Within r2SCAN+rVV10, Cu5BO3Se in P1, No. 1 is found to have a volume per atom of 13 Å^3/atom.
Within r2SCAN, Ba2Cu2Se3 in P1 is found to have a volume per atom of 30 Å^3/atom.
Mg2Fe2Se5 in C2/m, No. 12 was studied in r2SCAN, where its volume per atom equals 21 Å^3/atom.
LaYGa2O6 in I-4, No. 82 was studied in r2SCAN, where its volume per atom equals 13 Å^3/atom.
Within r2SCAN, full-Heusler Fe2NbAl is found to have a volume per atom of 13 Å^3/atom.
Within r2SCAN, Mg7Ga4 in P-6m2, No. 187 is found to have a volume per atom of 20 Å^3/atom.
ZnTi2GeS6 in Pmn21, No. 31 was studied in r2SCAN+rVV10, where its volume per atom equals 21 Å^3/atom.
Within r2SCAN, Ga2GeO5 in P-1 (no spin) is found to have a volume per atom of 11 Å^3/atom.
Within r2SCAN+rVV10, InAlBi2 in Pccm, No. 49 is found to have a volume per atom of 30 Å^3/atom.
YHfSnN3 in P1, No. 1 was studied in r2SCAN+rVV10, where its volume per atom equals 17 Å^3/atom.
BaSr2Tc2O7 in I4/mmm, No. 139 was studied in r2SCAN, where its volume per atom equals 14 Å^3/atom.
Within r2SCAN+rVV10, Ga3Se4 in Amm2, No. 38 is found to have a volume per atom of 27 Å^3/atom.
Within r2SCAN, Pb3Ru2O8 in C2, No. 5 is found to have a volume per atom of 15 Å^3/atom.
Li2WS4 in I-42m was studied in r2SCAN+D4, where its volume per atom equals 25 Å^3/atom.
Sr2AlSbO5 in Pc, No. 7 was studied in r2SCAN, where its volume per atom equals 16 Å^3/atom.
Within r2SCAN, Ba3ZnP3 in P1, No. 1 (non-spin-polarized) is found to have a volume per atom of 29 Å^3/atom.
Mo(N3)3 in Pm-3m was studied in r2SCAN, where its volume per atom equals 27 Å^3/atom.
AgInO(AsO4) in P-1, No. 2 was studied in r2SCAN, where its volume per atom equals 13 Å^3/atom.
TaOsC in P3 was studied in PBEsol, where its volume per atom equals 12 Å^3/atom.
Within r2SCAN, Sc2MoN3 in C222, No. 21 is found to have a volume per atom of 11 Å^3/atom.
Within r2SCAN, In3B4 in R-3m, No. 166 is found to have a volume per atom of 16 Å^3/atom.
Ta3N3SeS2 in Pmmn, No. 59 was studied in B3LYP, where its volume per atom equals 30 Å^3/atom.
Within r2SCAN, ScGaN2 in P3m1, No. 156 is found to have a volume per atom of 12 Å^3/atom.
Within r2SCAN+rVV10, HgAlSiSb3 in C2221 is found to have a volume per atom of 29 Å^3/atom.
Within HSE06, CdZnS2 in Pmn21, No. 31 is found to have a volume per atom of 23 Å^3/atom.
CoO2 in Pa-3, No. 205 was studied in r2SCAN+U, where its volume per atom equals 9 Å^3/atom. In experiments on CoO2 (Cm), the volume is 10.12 Å³/atom (diffraction).
Cr5Ge in P4/nmm, No. 129 (non-spin-polarized) was studied in r2SCAN, where its volume per atom equals 12 Å^3/atom.
Within r2SCAN, Ga5P3Se2S in Pmm2, No. 25 is found to have a volume per atom of 22 Å^3/atom.
Within r2SCAN, Be2CON2 in Pmn21 is found to have a volume per atom of 7 Å^3/atom.
Sc2MnAlBi in P21 was studied in r2SCAN+rVV10, where its volume per atom equals 22 Å^3/atom.
Ba3YInSb4 in Pna21, No. 33 was studied in r2SCAN, where its volume per atom equals 39 Å^3/atom.
InWN3 in I212121 was studied in r2SCAN, where its volume per atom equals 13 Å^3/atom.